Calculated properties

Task: estimate the RS-DDH result for SnK2Se3 in P-1 (ε_biax = -1.5% in the (001) plane).
Answer: calculated smallest direct gap 3.221 eV

Task: estimate the optB88-vdW result for ordered Cd0.8Hg0.2S in R3m.
Answer: calculated smallest direct gap 0.422 eV

Task: estimate the PBEsol result for ZrKSbO5 in C2/c (lattice parameters set to KZrPO5 values).
Answer: calculated smallest direct gap 1.948 eV

Task: estimate the evGW@r2SCAN result for ordered CdS0.5Se0.5 in P-4m2.
Answer: calculated smallest direct gap 1.859 eV

Q: What does HSE06 give for β-cristobalite SiO2 in I-42d?
A: The calculated smallest direct gap is 7.594 eV.
Experimentally, SiO2 (P42/mnm) has an optical gap of 8.75 eV (single crystal, 290 K, optical absorption threshold).

Q: What does HSE06 give for GaAl2N3 in P4/nmm (at 5 GPa)?
A: The calculated smallest direct gap is 4.042 eV.
In the lab, GaAl2N3 (alloy, P63mc) shows a band gap of 4.87 eV (film, optical transmittance and reflectance).

Task: estimate the DD-r2SCANH result for PtAg2F6 in R-3 (under +1.5% shear between [1-100] and [0001]).
Answer: calculated smallest direct gap 6.228 eV

Task: estimate the HSE06 result for GaBiO3 in Pcca (ε_[001] = -1.2%, uniaxial).
Answer: calculated smallest direct gap 3.215 eV